Rb4Zn7As7 (Cmcm): theory against experiment

### Volume
| source | value | notes |
|---|---|---|
| r2SCAN+rVV10 | 24.76 Å³/atom | calculated |
| measured | 25.44 Å³/atom | 173 K, diffraction |